Computed values

Q: What does CHGNet 0.3.0 (machine-learned potential) give for 8H-SiC (P63mc) ((0001) in-plane biaxial strain of +0.75%)?
A: The atomic volume is 10.6 Å3/atom.
In experiments on unstrained SiC (8-layer polytype, P63mc), the volume is 10.34 Å³/atom (diffraction).

Task: estimate the PET-OMat-S (machine-learned potential) result for SnSi11 (tin silicide) (C2).
Answer: atomic volume 21.4 Å3/atom

Task: estimate the Tersoff (force field) result for ordered Ge0.25Si0.75 (Imm2) ((010) in-plane biaxial strain of +1.5%).
Answer: atomic volume 21.1 Å3/atom

Task: estimate the DFT (PBE) result for GeScSbSe2Te2 (I-4m2).
Answer: atomic volume 28.5 Å3/atom

Q: What does MACE-MPA-0 (machine-learned potential) give for TaNbMo2 (Cmm2)?
A: The atomic volume is 16.9 Å3/atom.

Q: What does rVV10 give for Sn4S2TeSe (Pm) (-1.2% biaxial strain in the (001) plane)?
A: The atomic volume is 28.6 Å3/atom.

Task: estimate the r2SCAN meta-GGA result for intermetallic CaCu5 (P6/mmm).
Answer: atomic volume 14.7 Å3/atom

Q: What does DFT (PBE) give for ScGaO3 (scandium gallium oxide) (C2/m) ((010) in-plane biaxial strain of +2.4%)?
A: The atomic volume is 12.6 Å3/atom.